ordered Ge$_{0.5}$Sn$_{2.5}$N$_4$ [I-4] / PET-MAD-S 1.6 (machine-learned potential) / elastic constant C44: 82.37 GPa / Poisson's ratio (Hill average): 0.305 / Vickers hardness (empirical estimate): 7.614 GPa
Hf$_4$SO$_7$ [P1], +2% uniaxial strain along [010], other dimensions held / SevenNet-l3i5 (machine-learned potential) / energy relative to the unstrained cell: 3.740 meV/atom / uniaxial stress, positive in tension: 4.823 GPa
1T-NbSe2 [P-3m1], -1.5% biaxial strain in the (0001) plane, other dimensions held / r2SCAN+rVV10 / density of states within about 0.2 eV of the Fermi level: 0.543 states/eV per atom / mean Fermi velocity: 5.039 10⁵ m/s / energy relative to the unstrained cell: 5.482 meV/atom / mean in-plane stress, positive in tension: -2.534 GPa
Ni$_4$ZnO$_5$ [Immm], +1% biaxial strain in the (001) plane / PBE / density of states within about 0.2 eV of the Fermi level: 0.297 states/eV per atom / spin polarisation near the Fermi level: 8.89 % / largest spin moment on one atom: 1.564 μB / energy relative to the unstrained cell: 1.318 meV/atom / mean in-plane stress, positive in tension: 2.493 GPa
CdHg$_2$Zn$_2$S$_5$ [Imm2], -1.5% biaxial strain in the (010) plane / r2SCAN / hole mass (harmonic mean over directions): 0.336 m_e / energy relative to the unstrained cell: 3.354 meV/atom / mean in-plane stress, positive in tension: -1.470 GPa
Cs$_2$PbSnCl$_6$ [P4/m], -1% uniaxial strain along [110] / PBEsol / hole mass (harmonic mean over directions): 0.169 m_e / energy relative to the unstrained cell: 0.577 meV/atom / uniaxial stress, positive in tension: -0.382 GPa
Zr2Ga3Al3 [I-4m2], +1.6% biaxial strain in the (001) plane / r2SCAN / density of states within about 0.2 eV of the Fermi level: 0.261 states/eV per atom
KBiTi$_2$O$_6$ [Pmm2] / r2SCAN (remark: doubtful: it includes the strain energy of another functional's geometry) / formation energy: -2.71 eV/atom
Pb5Sb [R32] / PBE / density of states within about 0.2 eV of the Fermi level: 0.520 states/eV per atom
ZrSn$_3$S$_8$ [R-3m], -0.75% biaxial strain in the (0001) plane / r2SCAN / lowest optical phonon at the zone centre (negative if imaginary): 25.58 cm⁻¹
CaAgAs [P6$_3$/mmc], +1% uniaxial strain along [11-20] / r2SCAN / volume: 22.5 Å³/atom [measured: unstrained CaAgAs (P-62m): volume 21.32 Å³/atom (diffraction)]
half-Heusler YAuSn [F-43m] / MACE-MPA-0 (machine-learned potential) / volume: 25.6 Å³/atom [measured: YAuSn (P63mc): volume 22.87 Å³/atom (diffraction)]
Ta$_2$Ti$_2$Si$_3$Ge [Pm] / PBE / density of states within about 0.2 eV of the Fermi level: 0.438 states/eV per atom
CdSc2O4 [I-4], at 4 GPa / PBE (remark: doubtful) / hole mass (harmonic mean over directions): 3.260 m_e
W3MoSe8 [P-6m2] / HSE06@PBE / calculated band gap: 1.34 eV
La$_2$RuAlO$_6$ [P4/mmm], at 12 GPa / revTPSS / density of states within about 0.2 eV of the Fermi level: 0.334 states/eV per atom